Computed values

formula	space group	case	observed	method	remark	computed band gap [eV]
orthorhombic PbSiO<sub>4</sub>	Pmn2<sub>1</sub>	-	-	HSE06@PBE	-	1.6
RbF	-	(001) surface slab, thickness of about 11 Å, with substitution of the outermost Rb by Ag	-	r²SCAN	-	2.3
Y2Sc3In3N8	Cmm2	-	-	HSE06	-	2.3
A-type Y<sub>2</sub>O<sub>3</sub>	-	(0001)-oriented surface, film thickness 5.8 Å	bulk Y2O3 (Ia-3): band gap = 5.6 eV (approximate value)	LDA	-	3.8
tetragonal KAg<sub>2</sub>AsO<sub>4</sub>	I-42m	(100)-oriented surface, film thickness 5.9 Å	-	r2SCAN+D4	-	1.3
orthorhombic LiBiSeTe	Pmn2<sub>1</sub>	-	-	SCAN	-	0.8
hexagonal KMo<sub>3</sub>Te<sub>3</sub>	P6<sub>3</sub>/m	(0001)-oriented surface, film thickness 4.6 Å	-	PBEsol	doubtful: the gap is so narrow that the bands may be crossed or inverted	0.0
orthorhombic SnHfO<sub>4</sub>	Cmmm	(100)-oriented surface, film thickness 13.5 Å	-	HSE06@PBE	-	3.2
monoclinic MgV<sub>2</sub>O<sub>6</sub>	C2/m	(110)-oriented surface, film thickness 6.4 Å	-	LDA	-	2.6
BN	P-6m2	sheet, 3 layers	BN (P-6m2): optical gap = 6.1 eV (film, 1 layer, 10 K, deep-UV reflectance and photoluminescence)	r2SCAN+rVV10	-	5.0
Sb2O2BrI	P4mm	sheet, 2 layers	-	LDA	-	1.0
β-InSe	P6<sub>3</sub>/mmc	2D sheet, 2L	InSe (P63/mmc): band gap = 1.34 eV (as the energy of the lowest free exciton, at 17 K, by optical absorption, on a single crystal)	HSE06@PBE	-	1.7
monoclinic Bi<sub>4</sub>Sb<sub>2</sub>Te<sub>9</sub>	C2/m	2D sheet, 1 layer thick	-	r2SCAN+rVV10	-	1.0
cubic Cs<sub>2</sub>HfCl<sub>6</sub>	Fm-3m	(111)-oriented surface, film thickness 11.9 Å	bulk Cs2HfCl6 (Fm-3m): optical gap = 5.6 eV (powder, photoluminescence excitation maximum of the intrinsic 375 nm emission)	PBEsol	-	4.2
SiO<sub>2</sub>	-	(100) surface slab, thickness of about 8 Å, with substitution of the outermost O by S	-	HSE06	-	5.8
orthorhombic Ta<sub>2</sub>GeSe	Imm2	-	-	r²SCAN	-	0.0
anatase-type ZrO2	I41/amd	(110) surface, 5.7 Å film	bulk ZrO2 (phase not stated): band gap = 5.8 eV (indirect)	HSE06@PBE	-	5.8
hexagonal K<sub>3</sub>Sb	-	-	band gap = 1.1 eV (α)	PBE0@PBE	-	1.5
InTeI	P21/c	-	-	HSE06@PBE	-	1.7
monoclinic ordered In<sub>0.5</sub>Ga<sub>0.5</sub>Te	Pm	2D sheet, 1 layer thick	-	PBE+D3(BJ)	-	1.5
trigonal InGa<sub>2</sub>P<sub>3</sub>	P3m1	(11-20)-oriented surface, film thickness 7.9 Å	-	PBEsol+D3	-	1.2
tetragonal HfSiO<sub>4</sub>	I-4m2	-	HfSiO4 (amorphous): band gap = 6.0 eV	r²SCAN	-	4.5
tetragonal Bi<sub>2</sub>O<sub>2</sub>Se	I4/mmm	-	-	HSEsol	-	1.1
hcp Rh	-	(0001)-oriented surface, film thickness 15.2 Å	bulk Rh (Fm-3m): band gap = 0 eV (a metal, no gap)	PBE	-	0.0
tetragonal ZrTaC<sub>2</sub>	P4/mmm	(110)-oriented surface, film thickness 9.2 Å	-	PBE	-	0.0
rhombohedral K<sub>4</sub>ZnAs<sub>2</sub>	R-3m	(11-20)-oriented surface, film thickness 8.5 Å	-	PBEsol+D3(BJ)	-	0.3
tetragonal Nb<sub>2</sub>VCN<sub>2</sub>	I4/mmm	(110)-oriented surface, film thickness 8.6 Å	-	PBEsol	-	0.0
AlN	-	(10-10)-oriented surface, film thickness 10.8 Å	bulk AlN (hexagonal, P63mc): band gap = 5.9 eV (293 K)	PBE0@PBE	-	4.6
ordered MgBr<sub>1.5</sub>Cl<sub>0.5</sub>	-	2D sheet	-	WC	-	3.5
PbSe	Cmcm	sheet, 2 layers	bulk PbSe (phase not stated): band gap = 0.27 eV (300 K, at L point)	rev-vdW-DF2	-	1.1
orthorhombic Sb<sub>2</sub>Se<sub>3</sub>	Pnma	2D sheet, 3L	bulk Sb2Se3 (Pnma): band gap = 1.18 eV (298 K)	HSE06@PBE	-	1.2
tetragonal ordered Cd<sub>0.8</sub>Hg<sub>0.2</sub>Te	I-4	(100)-oriented surface, film thickness 10.3 Å	bulk Cd0.8Hg0.2Te (alloy, F-43m): band gap = 1.05 eV (300 K, optical transmission)	RPBE	-	1.1